Simulation summary

We ran r2SCAN meta-GGA on a two-dimensional structure of NbSeI2 and found that its theoretical band gap is 0.9 eV.
When rhombohedral ZnK4CSe in R3m, rhombohedral (-1% equibiaxial strain in (0001)) is calculated with DFT (PBE), the volume is 32 Å³/atom.
When tetragonal NbBiBa2O6 in P4/mmm, tetragonal is calculated with DFT (PBEsol), the density of states within about 0.2 eV of the Fermi level is 0.131 states/eV per atom, the shear modulus (Hill average) is 61.60 GPa, the Young's modulus (Hill average) is 157.9 GPa, the elastic constant C11 is 251.7 GPa, the elastic constant C12 is 71.44 GPa and the elastic constant C13 is 51.28 GPa.
We ran PET-OMat-S (machine-learned potential) on orthorhombic Ti2Pb4Sb2O13 in Imm2, orthorhombic (+1.5% equibiaxial strain in (100)) and found that its energy relative to the unstrained cell is 4.469 meV/atom and its mean in-plane stress, positive in tension is 3.292 GPa.
When trigonal Cu2Ni4PtCo in P3m1, trigonal is calculated with DFT (PBEsol), the lattice constant a is 2.549 Å, the lattice constant c is 32.63 Å, the density is 11.14 g/cm³, the mean distance to the nearest neighbour is 2.456 Å, the shortest distance from Ni to its first shell of neighbours is 2.406 Å and the longest distance from Ni to its first shell of neighbours is 2.653 Å.
We ran DFT (PBE) on monoclinic ZnMg5O6 in P2/m, monoclinic and found that its static dielectric constant is 13.
We ran PET-OMAD-S (machine-learned potential) on Hf3ZrN4 in C2/c and found that its shear modulus (Hill average) is 149.0 GPa, its Young's modulus (Hill average) is 375.2 GPa, its highest zone-centre vibration of the computed cell is 562.7 cm⁻¹, its energy relative to the C2/m order with 42% unlike pairs is 0.251 meV/atom, its Poisson's ratio (Hill average) is 0.259 and its longitudinal speed of sound in a polycrystal is 6.089 km/s.
We ran GFN1-xTB (tight binding) on CuCl in F-43m (on the lattice of CuBr) and found that its shear modulus (Hill average) is 16.76 GPa, its Young's modulus (Hill average) is 42.03 GPa, its elastic constant C11 is 43.28 GPa, its elastic constant C12 is 21.06 GPa and its elastic constant C44 is 22.08 GPa. Experiment gives unstrained CuCl (F-43m) a shear modulus of 8.9 GPa, a Young's modulus of 24.8 GPa and a C12 of 36.3 GPa (single crystal, 300 K). Experiment gives unstrained CuCl (cubic, F-43m) a C11 of 45.4 GPa (single crystal, 298 K) and a C44 of 14.5 GPa.
We ran DFT-LDA on rhombohedral AlInZn3O6 in R3m, rhombohedral (-3.6% [1-100] uniaxial strain) and found that its theoretical smallest direct gap is 1.258 eV.
We ran DFT (PBE) on hexagonal Fe3Mn5Lu4 in P6_3/mmc, hexagonal and found that its formation energy is -0.1 eV/atom.
We ran DFT (PBEsol) on BaSnS3 in P3m1 and found that its formation energy is -0.8 eV/atom.
When tetragonal iron(II) selenide in P4/nmm, tetragonal is calculated with rev-vdW-DF2 (remark: doubtful), the lattice constant a is 3.643 Å, the lattice constant c is 5.472 Å, the density is 6.166 g/cm³, the mean distance to the nearest neighbour is 2.300 Å and the shortest distance from Fe to another atom is 2.300 Å. In experiments on FeSe (P4/nmm), a = 3.78, c = 5.53 Å (B10) and the density is 6.7 g/cm³ (300 K).